Calculated properties

| Formula | Case | Functional | Cell volume per atom [Å^3/atom] | experiment |
|---|---|---|---|---|
| niccolite (nickel arsenide) | +0.75% uniaxial strain along [0001] | PBEsol | 13.9 | unstrained NiAs (P63/mmc): volume = 14.07 Å³/atom (diffraction) |